Simulation summary

compound; symmetry; system; method; remark; maximum zone-center phonon frequency (no LO-TO splitting) [cm⁻¹]; experiment
CaSO; Imm2, no. 44; -; MACE-MPA-0 (machine-learned potential); "doubtful: it relaxed to a cell whose proportions differ from the given one's by over 8%; without LO-TO splitting"; 688; -
TiPt₂Al; P4/mmm, no. 123; -2% biaxial strain in the (001) plane; rev-vdW-DF2; without LO-TO splitting; 349; -
FeCo₄Ni₄; I4/mmm, no. 139; -; PET-OMat-S (machine-learned potential); without LO-TO splitting; 268; -
PbTe; P63mc; on the lattice of HgTe; MACE-MPA-0 (machine-learned potential); without LO-TO splitting; 158; unstrained PbTe (rocksalt, Fm-3m): highest zone-centre phonon = 31.46 cm⁻¹ (296 K, inelastic neutron scattering)